Calculated properties

| Formula | Symmetry | lab value | Functional | Remark | Result |
|---|---|---|---|---|---|
| Ag2GeS3 | Cmc21 | a = 11.791, b = 7.079, c = 6.344 Å (diffraction, on the paper's own axes) | vdW-DF3-opt2 | - | length of lattice vector a 11.735 Å; b-axis lattice constant 7.003 Å; length of lattice vector c 6.499 Å |
| Cs$_2$ZnGe$_3$Se$_8$ | P2$_1$2$_1$2$_1$, No. 19 | band gap = 2.31 eV (orthorhombic) | optB88-vdW | - | calculated band-gap energy 1.13 eV |
| MnSiO3 | P21/c | volume = 11.39 Å³/atom (diffraction) | HSE06+D3 | D3 may have made this false | average volume per atom 11.2 A^3/atom |
| NaCl-type yttrium monosulphide | - | a = 5.489 Å (powder X-ray diffraction) | vdW-DF-cx | - | length of lattice vector a 5.476 Å |
| orthorhombic molybdenum hemicarbide | - | a = 4.731 Å (powder XRD, on the paper's own axes) | rVV10 | - | length of lattice vector a 4.785 Å; b-axis lattice constant 6.106 Å; length of lattice vector c 5.255 Å |
| filled skutterudite CeRu4Sb12 | - | - | r2SCAN+D4 | - | elastic modulus C$_{33}$ 216 GPa; elastic modulus C$_{44}$ 49.2 GPa; elastic modulus C$_{66}$ 49.2 GPa |
| rock-salt cobalt monoxide | - | highest zone-centre phonon = 363.1 cm⁻¹ (distorted rocksalt, antiferromagnetic, single crystal, 8 K, infrared reflectivity) | PET-OMat, harmonic, on a structure that the potential relaxed and DFT didn't | without LO-TO splitting | highest optical phonon frequency at Γ 281 cm^-1 |
| zircon dysprosium orthovanadate | - | C11 = 242 GPa, C12 = 50 GPa (tetragonal I4_1/amd, 298 K, Brillouin scattering) | B3LYP | - | orientation-averaged shear modulus G 53.8 GPa; orientation-averaged Young's modulus 142 GPa; Poisson's ratio (polycrystalline average) 0.323; elastic modulus C$_{11}$ 242 GPa; elastic modulus C$_{12}$ 43.9 GPa; elastic modulus C$_{13}$ 86.0 GPa |
| ZrCl3 | P63/mcm | - | HSE06+D3 | - | calculated band-gap energy 1.12 eV |
| YCu2 | Imma | - | rev-vdW-DF2 | - | incompressibility 86 GPa |
| Ca3Al2Si3O12 | Ia-3d | - | B3LYP | - | calculated band-gap energy 7.28 eV |
| cubic cesium lead trichloride | Pm$\bar{3}$m, No. 221 | C44 = 5.04 GPa (by ultrasound) | revTPSS | - | elastic modulus C$_{33}$ 52.1 GPa; elastic modulus C$_{44}$ 4.9 GPa; elastic modulus C$_{66}$ 4.9 GPa |
| scheelite-type zirconium orthogermanate | - | - | BLYP | - | enthalpy of formation -2.56 eV atom⁻¹ |
| bixbyite indium sesquioxide | - | volume = 12.94 Å³/atom (diffraction) | DFT (PBE) | - | average volume per atom 13.6 A^3/atom |
| orthorhombic cesium lead tribromide | - | Young's modulus = 15.8 GPa | DFT-LDA | it relaxed far from the starting structure | orientation-averaged shear modulus G 7.16 GPa; orientation-averaged Young's modulus 19.2 GPa; Poisson's ratio (polycrystalline average) 0.338; elastic modulus C$_{11}$ 36.2 GPa; elastic modulus C$_{12}$ 15.3 GPa; elastic modulus C$_{13}$ 19.0 GPa |
| tetragonal BaTiO3 | P4mm | a = 3.992, c = 4.036 Å (tetragonal, bulk) | AM05 | - | length of lattice vector a 3.955 Å; length of lattice vector c 4.086 Å |